Ag4Tl5Te4 (space group #87) by r²SCAN -> density ρ 8.54 g/cm3, formation energy with respect to competing phases 37 meV/atom, cohesive energy 2.61 eV atom⁻¹, D(EF) 0.12 per eV per atom
Pb3TiO5 (space group P4mm) by HSE06 -> calculated band gap 2.11 eV
ScRuZn2 (space group I4/mmm) by r²SCAN -> heat of formation -0.44 eV atom⁻¹
NiGaAl (space group F-43m), (110) surface, no spin by PBEsol -> surface energy 1.54 J/m²
Th2S3-type Ti2O3 (space group Pnma) by r²SCAN -> compression modulus 258 GPa [expt.: bulk modulus = 258.3 GPa (powder, synchrotron X-ray diffraction under pressure)]
RuCoNb (space group #107) by r²SCAN -> magnetic moment per atom 0.62 Bohr magnetons per atom
Pd5Co3 (space group #65) by r²SCAN+rVV10 -> density ρ 10.86 g/cm3, formation energy with respect to competing phases 47 meV/atom, cohesive energy 4.62 eV atom⁻¹, D(EF) 0.65 per eV per atom
AlY3O6 (space group #36), Zn interstitial (Zn_{i}) by the study of a defect (r²SCAN, against HSE06's band edges) -> E_form (mid-gap Fermi level, growth conditions favoring the defect) 3.23 eV, formation energy of the interstitial with the Fermi level at midgap, referenced to the pure element 3.23 eV
Sb2O3 (space group Fd-3m), (111) surface by the study of adsorption in HSE06+D4 (starting from r²SCAN's structures) (remark: at this coverage) -> hydrogen adsorption energy E_ads at the HSE06-D4 level 1.48 eV
CuAu-ordered GaInP2 (space group #115) by HSE06 -> magnetic moment per atom 0.00 Bohr magnetons per atom
Sr3RhC3N3 (space group #176) by r²SCAN -> heat of formation -0.74 eV atom⁻¹
AlZnAsS (space group #31) by r²SCAN+rVV10, without spin-orbit coupling, averaged at 300 K, over all directions -> mean hole effective mass mh* 0.41 m0
orthorhombic ZnGeN2 (space group #33) by r²SCAN -> magnetic moment per atom 0.00 Bohr magnetons per atom
WP (space group #187) by r²SCAN -> compression modulus 255 GPa
BeZnO2 (space group #33) by the study of doping limits (r²SCAN, against HSE06's band edges) -> p-type Fermi-level pinning energy above the valence-band maximum 0.59 eV
GaCoU(11-20) surface (space group #189) by r²SCAN -> surface energy 1.68 J/m²